InLiO<sub>7</sub>P<sub>2</sub> (P2<sub>1</sub>) / HSE06 / a-axis lattice constant: 4.950 angstrom / unit-cell edge length b: 7.078 angstrom / cell parameter along the c axis: 8.514 angstrom
Ag<sub>3</sub>Al<sub>2</sub>La (P6/mmm) / PBEsol / D(E) averaged from about 0.4 eV below to about 0.4 eV above E<sub>F</sub>: 0.569 states/eV per atom
ZrTiCoPd (P4mm) / MS-PBEl (remark: doubtful: it includes the strain energy of another functional's geometry) / ΔE<sub>f</sub>: -0.5 eV/atom
Al<sub>3</sub>NiPtRh (I4/mmm) / SevenNet-0 (machine-learned potential) (remark: doubtful: the cell and its end members may not have kept one structure) / ΔE<sub>mix</sub> vs. P4/mmm Rh<sub>2</sub>NiAl<sub>3</sub> and P4/mmm Pt<sub>2</sub>NiAl<sub>3</sub>: 2.822 meV atom⁻¹
AlHf<sub>2</sub>N MAX phase (P6<sub>3</sub>/mmc) / HSEsol / calculated VBM–CBM gap: 0.0 eV
IrPt<sub>2</sub> (P-3m1) / r2SCAN+SOC / V/N: 15 Å³ per atom
SbTa (P2<sub>1</sub>3) / PBEsol / calculated VBM–CBM gap: 0.0 eV
S<sub>4</sub>SnZr (110) (Imma), 5.1 Å thick film / HSE03 / calculated VBM–CBM gap: 2.0 eV
La5Ir2Sb (Fmmm) / HSE06 / D(E) averaged from about 0.4 eV below to about 0.4 eV above E<sub>F</sub>: 0.721 states/eV per atom
Ta2CoAl3 (P63/mmc), neutral Co vacancy, 36-atom cell, from the pure elements / r2SCAN+rVV10 / E<sub>form</sub>: 2.2 eV
ScIrBi (F-43m), (110) surface, 11.3 Å film / vdW-DF-cx / calculated VBM–CBM gap: 0.0 eV
ordered Ge<sub>0.8</sub>Si<sub>0.2</sub> (I4<sub>1</sub>/amd), V<sub>Si</sub><sup>0</sup> center, 50-atom supercell / WC (remark: doubtful) / net spin magnetization integrated over the cell: 0.000 Bohr magnetons
AuZr (101) (P4/mmm), 9.8 Å thick film / SCAN+rVV10 / D(E) averaged from about 0.2 eV below to about 0.2 eV above E<sub>F</sub>: 1.126 states/eV per atom
Ba4BiTeO (P21/m), neutral Bi vacancy, 28-atom cell / r2SCAN / D(E) averaged from about 0.4 eV below to about 0.4 eV above E<sub>F</sub>: 0.730 states/eV per atom
GeO<sub>12</sub>Si<sub>3</sub>Zn<sub>4</sub> (P-1) / PBEsol / electron effective mass: 0.30 m_e
GeHoTi (P4/nmm) / SCAN+rVV10 / D(E) averaged from about 0.2 eV below to about 0.2 eV above E<sub>F</sub>: 0.678 states/eV per atom / spin polarization near the Fermi level: 14.42 % / highest spin moment of any atom: 4.087 Bohr magnetons; vs expt.: ordered moment = 10 μB (for Ho, 2 K, neutron powder diffraction)
S<sub>8</sub>SiZr<sub>3</sub> (P-3m1) / r2SCAN+D3(BJ) / ΔE<sub>f</sub>: -1.5 eV/atom
HfZr2TiN4 (C2/m), (010) surface, 6.3 Å film / PBEsol / calculated VBM–CBM gap: 0.0 eV
epsilon-FeSi (P2<sub>1</sub>3), Zr<sub>Fe</sub> center, substituted fraction x = 1/32 / r2SCAN+rVV10 (remark: doubtful: it includes the strain energy of another functional's geometry) / ΔE<sub>sub</sub>: 1.0 eV
Al<sub>5</sub>Rh (I4/mcm), V<sub>Al</sub><sup>0</sup> center (9-fold site), 48-atom supercell / r2SCAN / avg. 1NN radial relaxation around the defect (+ outward, − inward): -0.056 angstrom / maximum atomic displacement in the host lattice: 0.624 angstrom
BO<sub>3</sub>Sb (P-1), atomically thin sheet, number of layers: 2 / rVV10 / calculated E<sub>g</sub> (direct): 3.512 eV
D022 MoNi<sub>3</sub> / PBEsol / bulk modulus B: 260 GPa
TiTe2 (R-3m), neutral Te vacancy, 36-atom cell / HSE12s / D(E) averaged from about 0.4 eV below to about 0.4 eV above E<sub>F</sub>: 0.365 states/eV per atom
Ir<sub>2</sub>La<sub>3</sub> (R-3), Gd<sub>La</sub> center (14-fold site), substituted fraction x = 1/18 / PBEsol / a-axis lattice constant: 8.800 angstrom / cell parameter along the c axis: 17.08 angstrom / ⟨d⟩ from the doped site to its 14 NNs: 3.262 angstrom / lattice volume change on a per-atom basis: -0.269 %
IrNi<sub>3</sub>Si<sub>2</sub> (Pmc2<sub>1</sub>), V<sub>Si</sub><sup>0</sup> center (next to 4 Ir and 5 Ni), supercell size: 24 atoms, reference: pure elements / r2SCAN+SOC (remark: doubtful: it includes the strain energy of another functional's geometry) / E<sub>form</sub>: 3.0 eV
Sc<sub>2</sub>Te<sub>3</sub> (10-11) (R-3c), 8.9 Å thick film / PBEsol / surface formation energy: 0.8 J/m^2
Mn5Si3-type Si<sub>3</sub>Zr<sub>5</sub>, Bi<sub>Zr</sub> center (8-fold site), substituted fraction x = 1/20 / HSE06 / D(E) averaged from about 0.4 eV below to about 0.4 eV above E<sub>F</sub>: 0.402 states/eV per atom
AlCCrTa (10-10) (P6<sub>3</sub>mc), 7.7 Å thick film / r2SCAN (remark: doubtful: differences from other cells or methods may come from unequal k-meshes, smearings or other settings) / highest spin moment of any atom: 2.732 Bohr magnetons
ordered In<sub>0.375</sub>Al<sub>0.625</sub>N (Cm), Mg<sub>Al</sub> center (site 4 of 5), substituted fraction x = 1/10 / HLE17 (remark: doubtful) / net spin magnetization integrated over the cell: 0.996 Bohr magnetons
Al<sub>7</sub>As<sub>5</sub>P<sub>2</sub> (Cm), V<sub>As</sub><sup>0</sup> center (site 3 of 5), 42-atom supercell / LDA (remark: doubtful: the moment doesn't fit the electron count, so bands are partly filled on this k-mesh) / net spin magnetization integrated over the cell: 0.500 Bohr magnetons / highest spin moment of any atom: 0.109 Bohr magnetons
Al<sub>2</sub>GaPSb<sub>2</sub> (Cm), Sb<sub>P</sub><sup>0</sup> center, supercell size: 30 atoms, reference: pure elements / PET-MAD-S 1.6 (machine-learned potential) / E<sub>form</sub>: 0.7 eV
AlCuIrMg (F-43m), Pd<sub>Ir</sub> center, substituted fraction x = 1/8 / r2SCAN-L (remark: doubtful: it includes the strain energy of another functional's geometry) / ΔE<sub>sub</sub>: 0.0 eV